| Compound | Symmetry | Case | Functional | Remark | Result | experiment |
|---|---|---|---|---|---|---|
| ordered Mg₀.₅Zn₀.₅O | Cmmm, no. 65 | - | HSE06@PBE | - | calculated minimum direct band gap 3.677 eV | Mg0.5Zn0.5O (alloy, P63mc): band gap = 4.5 eV (film) |
| Co4 P4 Ta5 | I4/m, no. 87 | - | DFT (PBE) | - | V/N 13.3 Å3/atom | - |
| As2 B3 Sb1 | Imm2, no. 44 | - | r2SCAN meta-GGA | - | me* 0.29 m0 | - |
| Mg1 N2 Si1 | P3m1, no. 156 | - | HSEsol | - | calculated minimum direct band gap 2.723 eV | Mg1 N2 Si1 (Pna21): smallest direct gap = 6.35 eV (film, optical transmittance) |
| In1 N6 Sc5 | P2/m, no. 10 | - | PET-OMAD-S (machine-learned potential) | - | V/N 11.4 Å3/atom | - |
| ordered Ba₀.₅Sr₀.₅ZrO₃ | Amm2, no. 38 | -2.4% uniaxial strain along [001] | AM05 | - | harmonic mean of the directional hole effective masses 1.216 m0 | - |
| Ni3 Si1 Sn3 | Cm, no. 8 | - | DFT (PBEsol) | - | formation enthalpy -0.29 eV per atom | - |
| Co3Ni | P63/mmc | - | DFT (PBEsol) | - | mass density 9.463 g cm⁻³; mean nearest-neighbour (NN) spacing 2.435 Å; unit-cell edge length a 4.903 Å; c 3.970 Å; shortest interatomic distance involving Ni 2.443 Å | - |
| W3MoS2Se6 | Pm | +4.5% uniaxial strain along [010] | PBE+D3(BJ) | doubtful | me* 0.54 m0 | - |
| Cr1 Nb1 S4 | Cmmm, no. 65 | -0.75% biaxial strain in the (001) plane | DFT (PBEsol) | - | mean density of states in a window of roughly ±0.2 eV centred on EF 0.509 states/eV per atom; spin polarisation near the Fermi level 22.58 %; highest spin magnetic moment among all atomic sites 2.223 Bohr magnetons; strain energy 1.368 meV atom⁻¹; average in-plane stress (tensile positive) -1.487 GPa | - |
| L12 SnPt₃ | - | - | DFT (PBEsol) | - | mean density of states in a window of roughly ±0.2 eV centred on EF 0.295 states/eV per atom; average Fermi velocity 3.118 10⁵ m/s | - |
| As1 O8 P1 Sc2 | I4̄m2, no. 119 | -1.5% biaxial strain in the (001) plane | r2SCAN meta-GGA | - | harmonic mean of the directional hole effective masses 2.655 m0; strain energy 4.871 meV atom⁻¹; average in-plane stress (tensile positive) -4.386 GPa | - |
| Co1 Pd1 | P3m1, no. 156 | -0.75% uniaxial strain along [1-100] | DFT (PBEsol) | - | V/N 12.7 Å3/atom | - |
| Ge1 O3 Sn1 | Pm3̄m, no. 221 | - | PET-OMAD-S (machine-learned potential) | - | bulk elastic modulus 168 GPa | - |
| ordered InP₀.₃₇₅As₀.₆₂₅ | P2, no. 3 | - | MACE-MPA-0+D3(BJ) (machine-learned potential) | without LO-TO splitting | maximum zone-center phonon frequency (no LO-TO splitting) 320 cm^-1 | - |
| Au1 Cd4 Cu1 Li2 | R3m, no. 160 | - | DFT (PBEsol) | - | mean density of states in a window of roughly ±0.2 eV centred on EF 0.281 states/eV per atom | - |
| Ag1 Ni4 Zn5 | P4/mmm, no. 123 | - | DFT-LDA | - | calculated band gap Eg 0.00 eV | - |
| B1 C2 N1 | Pmm2, no. 25 | - | HSE06@PBE | - | calculated minimum direct band gap 3.106 eV | - |
| HfTaN2 | P-6m2 | on the lattice of HfMoN2 | DFT (PBEsol) | - | mean nearest-neighbour (NN) spacing 2.206 Å; average distance from the Ta site to its 6 nearest neighbors 2.190 Å | - |
| WSSe | P-3m1 | +3% biaxial strain in the (0001) plane | GW (G0W0@PBE) | doubtful | calculated band gap Eg 1.35 eV | WSSe (P3m1): optical gap = 1.89 eV (film, 1 layer, 4 K, reflectance contrast and photoluminescence) |
| S4 Sn1 W1 | P6̄m2, no. 187 | - | WC | doubtful: it includes the strain energy of another functional's geometry | formation enthalpy -0.41 eV per atom | - |
| ordered Ga₀.₆Al₀.₄P₀.₄Sb₀.₆ | Imm2, no. 44 | - | PBE+D3 | - | bulk elastic modulus 59 GPa | - |
| TiLi2Al | Fm-3m | - | r2SCAN meta-GGA | - | V/N 14.7 Å3/atom | - |
| CuAlTe2 | - | sheet, +6% uniaxial strain in its plane, at right angles to a shortest lattice vector, other dimensions held | DFT (PBEsol) | - | harmonic mean of the directional hole effective masses 0.374 m0; strain energy 23.92 meV atom⁻¹; 2D uniaxial stress σ (positive in tension) 2.968 N/m | - |
| Fe1 Mn1 Ni1 Pt1 | Pmmm, no. 47 | +3% uniaxial strain along [100] | DFT-LDA | - | mean density of states in a window of roughly ±0.2 eV centred on EF 1.345 states/eV per atom; spin polarisation near the Fermi level 2.00 %; highest spin magnetic moment among all atomic sites 2.872 Bohr magnetons | - |
| S1 Se1 Sn1 | - | freestanding sheet | DFT (PBEsol) | doubtful | ionisation energy 6.00 eV | - |
| CoCuMo2 | P4/mmm | - | DFT (PBE) | doubtful: it includes the strain energy of another functional's geometry | formation enthalpy 0.19 eV per atom | - |
| ordered Ge₀.₃₇₅Si₀.₆₂₅ | P3m1, no. 156 | - | DFT (PBE) | doubtful: the gap is so narrow that the bands may be inverted | harmonic mean of the directional hole effective masses 0.143 m0 | - |
| ordered Sn₀.₅Ge₀.₅Se₀.₅Te₀.₅ | Pmn2₁, no. 31 | -1.5% biaxial strain in the (010) plane | PBE0 | - | calculated band gap Eg 0.95 eV | - |
| Mn1 Na1 O2 | P1̄, no. 2 | - | DFT (PBE) | - | magnetic moment per atom 0.00 Bohr magnetons per atom | - |
| Co1 Hf2 Ni2 Si4 | Imm2, no. 44 | at 6 GPa | DFT (PBE) | - | mean density of states in a window of roughly ±0.2 eV centred on EF 0.461 states/eV per atom | - |
| Ag2 Bi1 Li1 | Fm3̄m, no. 225 | - | PBE+D3(BJ) | doubtful | mean density of states in a window of roughly ±0.2 eV centred on EF 0.171 states/eV per atom | - |